{"compound": "SnFe3", "space_group": "Fm-3m", "system": "neutral Fe antisite on the Sn site, 32-atom host supercell", "method": "GGA-PBEsol", "electronic DOS in a window of about ±0.4 eV centered on the Fermi energy [states/eV per atom]": 0.876, "electron spin polarization in an energy window around E_F [%]": -33.77, "total spin magnetic moment of the cell [μ_B]": 53.84, "largest atomic spin magnetic moment [μ_B]": 2.625}
{"compound": "Al3Pd2", "space_group": "C2/m", "system": "Au incorporated on the Pd sublattice, -1.5% (11-20) epitaxial strain, dopant fraction 1/12", "method": "GGA-PBEsol", "electronic DOS in a window of about ±0.4 eV centered on the Fermi energy [states/eV per atom]": 0.238}
{"compound": "Al6AsP2Sb3", "space_group": "P31m", "method": "PW91", "remark": "doubtful: it includes the strain energy of another functional's geometry", "energy relative to the composition-weighted average of Al2AsSb and Al2PSb in their P3m1 forms [meV per atom]": -1.159}
{"compound": "Al3InP2Sb2", "space_group": "Cm", "system": "(010) surface, 4.2 Å film", "method": "HSEsol", "calculated lowest direct bandgap [eV]": 2.458}
{"compound": "GaScZnO4", "space_group": "Imma", "method": "GGA-PBEsol", "conduction-band effective mass [m0]": 0.27}
{"compound": "Ga3InAs4", "space_group": "P-43m", "method": "GFN1-xTB (tight binding)", "cell volume per atom [A^3/atom]": 24}
{"compound": "chalcopyrite GaCuTe2(110) surface", "space_group": "I-42d", "system": "8.6 Å thick layer", "method": "GGA-PBE", "ionization potential (IP) [eV]": 4.8}
{"compound": "AlRu2Nb", "space_group": "Fm-3m", "method": "GGA-PBEsol", "cell volume per atom [A^3/atom]": 14, "experimental value": "volume 14.43 Å³/atom (diffraction)"}